Calculated properties

Q: What does HISS give for AlFeCo2 (Fm-3m, no. 225) (-2% isotropic strain within the (001) plane) (remark: without LO-TO splitting)?
A: The highest phonon wavenumber at q = 0 (without LO–TO splitting) is 367 cm-1.

Task: estimate the r2SCAN+D3(BJ)-ATM result for MgCs2I2Cl2 (I4/mmm, no. 139) (ε_[100] = -1.5%, uniaxial) (remark: without LO-TO splitting).
Answer: highest phonon wavenumber at q = 0 (without LO–TO splitting) 215 cm-1

Task: estimate the DFT-LDA result for K6O2Te (P-31m, no. 162) (remark: without LO-TO splitting).
Answer: highest phonon wavenumber at q = 0 (without LO–TO splitting) 333 cm-1

Q: What does MACE-MPA-0 (machine-learned potential) give for Sn6Ga2Mn (P-62m, no. 189) (remark: not the ground state; without LO-TO splitting)?
A: The highest phonon wavenumber at q = 0 (without LO–TO splitting) is 172 cm-1.

Task: estimate the HSE06 hybrid DFT result for TaNbCu3Al3 (P4mm) (-1.5% biaxial strain in the (001) plane) (remark: without LO-TO splitting).
Answer: highest phonon wavenumber at q = 0 (without LO–TO splitting) 365 cm-1

Task: estimate the r2SCAN meta-GGA result for Al2Sr3As3P (C2, no. 5) (ε_[100] = +2.4%, uniaxial) (remark: without LO-TO splitting).
Answer: highest phonon wavenumber at q = 0 (without LO–TO splitting) 389 cm-1

Task: estimate the r2SCAN meta-GGA result for NiCuPb2 (P-3m1) (on the lattice of NiCuSb2) (remark: without LO-TO splitting).
Answer: highest phonon wavenumber at q = 0 (without LO–TO splitting) 224 cm-1

Q: What does r2SCAN meta-GGA give for A15 IrV3 (Pm-3n, no. 223) (+2.4% isotropic strain within the (111) plane) (remark: without LO-TO splitting)?
A: The highest phonon wavenumber at q = 0 (without LO–TO splitting) is 328 cm-1.

Q: What does DFT (PBEsol) give for AlAgTa (I4mm, no. 107) (remark: without LO-TO splitting)?
A: The highest phonon wavenumber at q = 0 (without LO–TO splitting) is 300 cm-1.

Task: estimate the PET-MAD-S 1.6 (machine-learned potential) result for AuTi5 (Cmmm, no. 65) (remark: without LO-TO splitting).
Answer: highest phonon wavenumber at q = 0 (without LO–TO splitting) 243 cm-1

Task: estimate the DFT (PBEsol) result for SrCaMg4Si2Sn2 (Amm2, no. 38) (remark: without LO-TO splitting).
Answer: highest phonon wavenumber at q = 0 (without LO–TO splitting) 318 cm-1

Q: What does SevenNet-0+D3(BJ) (machine-learned potential) give for cubic Mg2Si (remark: without LO-TO splitting)?
A: The highest phonon wavenumber at q = 0 (without LO–TO splitting) is 254 cm-1.
Experiment gives Mg2Si (Fm-3m) a highest zone-centre phonon of 266.9 cm⁻¹ (300 K, infrared-active TO mode).

Task: estimate the DFT (PBEsol) result for Cd3Mg2S4Se (R3m) (remark: without LO-TO splitting).
Answer: highest phonon wavenumber at q = 0 (without LO–TO splitting) 366 cm-1

Task: estimate the HSE06 hybrid DFT result for CsBr (P63/mmc) (remark: without LO-TO splitting).
Answer: highest phonon wavenumber at q = 0 (without LO–TO splitting) 84 cm-1
Measurements on CsBr (Pm-3m) find a highest zone-centre phonon of 76.39 cm⁻¹ (measured phonon dispersion).

Q: What does HSE06+D3 give for TeSe2 (C2) (+0.8% uniaxial strain along [010]) (remark: without LO-TO splitting)?
A: The highest phonon wavenumber at q = 0 (without LO–TO splitting) is 237 cm-1.

Q: What does PET-OMAD-S (machine-learned potential) give for Ga2In2PSb3 (P3m1, no. 156) (ε_[0001] = -1.6%, uniaxial) (remark: without LO-TO splitting)?
A: The highest phonon wavenumber at q = 0 (without LO–TO splitting) is 307 cm-1.

Task: estimate the DFT (PBEsol) result for CdMgO2 (R-3m, no. 166) (remark: without LO-TO splitting).
Answer: highest phonon wavenumber at q = 0 (without LO–TO splitting) 494 cm-1

Task: estimate the B3LYP result for VRbI3 (P63/mmc, no. 194) (using the CsVI3 cell parameters) (remark: without LO-TO splitting).
Answer: highest phonon wavenumber at q = 0 (without LO–TO splitting) 206 cm-1

Task: estimate the DFT (PBEsol) result for InZn2Pt (I-4m2, no. 119) (remark: without LO-TO splitting).
Answer: highest phonon wavenumber at q = 0 (without LO–TO splitting) 186 cm-1

Q: What does MACE-MPA-0 (machine-learned potential) give for CuAg3Cl4 (I-42m, no. 121) (+2.4% isotropic strain within the (100) plane) (remark: without LO-TO splitting)?
A: The highest phonon wavenumber at q = 0 (without LO–TO splitting) is 213 cm-1.

Task: estimate the HSE06 hybrid DFT result for In2V6N (Fm-3m, no. 225) (remark: without LO-TO splitting).
Answer: highest phonon wavenumber at q = 0 (without LO–TO splitting) 535 cm-1

Task: estimate the r2SCAN meta-GGA result for D022 Al3Ta (+2.25% shear, axes [100] and [001]) (remark: without LO-TO splitting).
Answer: highest phonon wavenumber at q = 0 (without LO–TO splitting) 369 cm-1

Task: estimate the BEEF-vdW result for Mg7SrO8 (P3m1, no. 156) (remark: without LO-TO splitting).
Answer: highest phonon wavenumber at q = 0 (without LO–TO splitting) 570 cm-1

Q: What does r2SCAN meta-GGA give for WTi2 (I4/mmm, no. 139) (remark: without LO-TO splitting)?
A: The highest phonon wavenumber at q = 0 (without LO–TO splitting) is 277 cm-1.

Task: estimate the DFT-LDA result for MgGeN2 (P3m1, no. 156) (remark: without LO-TO splitting).
Answer: highest phonon wavenumber at q = 0 (without LO–TO splitting) 835 cm-1

Task: estimate the DFT (PBEsol) result for Ta2Nb2AsN3 (Pmm2) (+1.6% biaxial strain in the (001) plane) (remark: without LO-TO splitting).
Answer: highest phonon wavenumber at q = 0 (without LO–TO splitting) 539 cm-1

Task: estimate the SevenNet-0 (machine-learned potential) result for Pb2Cu2ScCa (P-3m1, no. 164) (remark: without LO-TO splitting).
Answer: highest phonon wavenumber at q = 0 (without LO–TO splitting) 169 cm-1

Task: estimate the PET-OMAD-S+D3(BJ) (machine-learned potential) result for HfSiC2 (P63mc) (remark: without LO-TO splitting).
Answer: highest phonon wavenumber at q = 0 (without LO–TO splitting) 848 cm-1

Q: What does HSE06 hybrid DFT give for SrBaNa2Sb2 (P-4m2, no. 115) (remark: without LO-TO splitting)?
A: The highest phonon wavenumber at q = 0 (without LO–TO splitting) is 161 cm-1.

Task: estimate the PET-OMat-S (machine-learned potential) result for BiRuTa (F-43m, no. 216) (remark: without LO-TO splitting).
Answer: highest phonon wavenumber at q = 0 (without LO–TO splitting) 196 cm-1

Q: What does SevenNet-l3i5+D3(BJ) (machine-learned potential) give for MgGeTeO6 (P312, no. 149) (remark: without LO-TO splitting)?
A: The highest phonon wavenumber at q = 0 (without LO–TO splitting) is 684 cm-1.

Task: estimate the SOGGA result for AlV2C MAX phase (remark: without LO-TO splitting).
Answer: highest phonon wavenumber at q = 0 (without LO–TO splitting) 733 cm-1